DFT results

| Formula | Space group | System | experiment | Theory | Result |
|---|---|---|---|---|---|
| Al3In3P3Sb2As | P31m | - | - | DFT-PBE | lattice constant a 7.283 Å; lattice constant c 7.020 Å; density 4.309 g/cm³; mean distance to the nearest neighbour 2.555 Å; shortest distance between two atoms 2.501 Å |
| Sc2YN3 | Pmmm | N-site Se (site 2 of 4), 1 out of 12 | - | DFT-PBEsol | lattice constant a 3.280 Å; lattice constant b 4.741 Å; lattice constant c 9.962 Å; mean distance from the doped site to its 6 nearest neighbours 2.560 Å; change in volume per atom 5.437 % |
| NbTaAsP | Imm2 | Nb-site Ti, 20% Ti doping | - | DFT (LDA) | lattice constant a 3.331 Å; lattice constant b 3.375 Å; lattice constant c 11.39 Å; mean distance from the doped site to its 6 nearest neighbours 2.518 Å; change in volume per atom -0.414 % |
| RbBr | P4/mmm | Se substituting for Br, under +1% of biaxial strain in the (001) plane, 12.5% Se | - | DFT (LDA) | lattice constant a 4.007 Å; lattice constant c 3.948 Å; mean distance from the doped site to its 8 nearest neighbours 3.470 Å; change in volume per atom -0.172 % |
| GeSiN2O | Cm | at a (001) biaxial strain of -1.5%, indices referred to the ordered structure's axes | - | DFT-PBE | lattice constant a 10.12 Å; lattice constant b 2.961 Å; lattice constant c 4.846 Å |
| Pt2SSe2Te | - | Pt-site In (next to 3 Se and 3 Te) in a sheet, 1 out of 8 | - | PBE+D3(BJ) | lattice constant a 3.778 Å; height between the outermost atoms 7.838 Å; mean distance from the doped site to its 6 nearest neighbours 2.808 Å; change in area per atom 0.386 % |
| SnNaP | P6_3mc | - | a = 3.882, c = 11.68 Å (298 K, powder XRD) | DFT (r2SCAN) | lattice constant a 3.906 Å; lattice constant c 11.62 Å |
| Al6AgCo3Ru2 | P-3m1 | Al-site Cd (next to 3 Ag, 6 Al, 4 Co and 1 Ru), 16.7% Cd doping | - | DFT-PBE | lattice constant a 4.198 Å; lattice constant c 10.84 Å; mean distance from the doped site to its 14 nearest neighbours 2.938 Å; change in volume per atom 5.362 % |
| HfSnS4 | P-3m1 | P substituting for S (next to 3 Hf), 1 in 16 | - | PBE+D3(BJ) | lattice constant a 3.636 Å; lattice constant c 11.36 Å; mean distance from the doped site to its 3 nearest neighbours 2.577 Å; change in volume per atom -1.717 % |
| Sn | Cmce | substitutional Pb atom (11-fold site), 12.5% Pb doping | - | DFT-PBE | lattice constant a 10.63 Å; lattice constant b 6.604 Å; lattice constant c 6.513 Å; mean distance from the doped site to its 11 nearest neighbours 3.429 Å; change in volume per atom 2.167 % |
| TiP-type HfP | P6_3/mmc | P-site C (site 2 of 2), 1 out of 16 | - | DFT (r2SCAN) | lattice constant a 3.640 Å; lattice constant c 12.30 Å; mean distance from the doped site to its 6 nearest neighbours 2.358 Å; change in volume per atom -1.768 % |
| InCu2ScO4 | C2/m | - | - | DFT-PBEsol | lattice constant a 11.59 Å; lattice constant b 3.256 Å; lattice constant c 5.670 Å; density 5.521 g/cm³; mean distance to the nearest neighbour 1.901 Å; β of the conventional cell 99.56 ° |